Compound, Symmetry, System, Functional, Remark, Result, experiment
CaGa2S2Te2, C2, -, HISS, -, calculated bandgap energy 3.50 eV, -
Ba2Bi2Mg, Cmc2_1, -, SevenNet-l3i5 (machine-learned potential), -, heat of formation -0.82 eV atom⁻¹, -
HfNTi2, Cmmm, -, HSE06, -, "near-Fermi-level density of states (DOS, window half-width ≈ 0.2 eV) 0.272 states/eV per atom; average Fermi velocity 5.567 10⁵ m/s", -
Mg2SSe3Zn2, C2, -, r2SCAN, -, static relative permittivity 7.9, -
Be2MgSe4Zn, I-4, -, PET-MAD-S 1.6+D3(BJ) (machine-learned potential), -, bulk modulus K 66 GPa, -
L12 PbPt3, -, -, PET-MAD-S 1.6 (machine-learned potential), -, volume per atom 17.3 Å³/atom, volume = 16.71 Å³/atom (diffraction)
ordered Hf1.5Zr0.5In, P-3m1, -, r2SCAN, -, heat of formation -0.22 eV atom⁻¹, -
FeIrTiZn, F-43m, -, r2SCAN, doubtful, volume per atom 13.7 Å³/atom, -
YIn2AlN4, I-4, -, r2SCAN, -, volume per atom 14.7 Å³/atom, -
Sc3SbGa4O12, P2, -, MACE-MPA-0+D3(BJ) (machine-learned potential), -, volume per atom 12.1 Å³/atom, -
O2PbV, R-3m, +3% axial strain in the [1-100] direction, PBEsol+DMFT, -, largest persistent d-electron local moment in the paramagnet 1.952 μB; highest instantaneous on-site magnetic moment of the d electrons 2.169 μB, -
BaCaGe4Se10, P1, -, r2SCAN, -, lowest Γ-point phonon frequency excluding acoustic modes (imaginary reported as negative) 33.74 cm-1, -
GaLi3, Fm-3m, "-3.6% biaxial strain parallel to (110), zero out-of-plane strain", MS2, -, "near-Fermi-level density of states (DOS, window half-width ≈ 0.2 eV) 0.371 states/eV per atom; average Fermi velocity 8.413 10⁵ m/s; energy difference ΔE with respect to the unstrained lattice 11.28 meV/atom; average in-plane stress (tensile positive) -3.289 GPa", -
IrAsTe, Pmn21, -2% biaxial strain in the (100) plane, SCAN+rVV10, -, volume per atom 19.4 Å³/atom, -
Ba2FeWO6, Fm-3m, -, LAK, -, "near-Fermi-level density of states (DOS, window half-width ≈ 0.2 eV) 0.209 states/eV per atom; spin polarisation near the Fermi level -100 %; largest local magnetic moment (spin contribution) 3.868 μB", "Ba2FeWO6 (I4/m): ordered moment = 3.49 μB (for Fe, 10 K, neutron powder diffraction)"
NbRhCoZn, I-4m2, at 20 GPa, BEEF-vdW, -, volume per atom 12.9 Å³/atom, -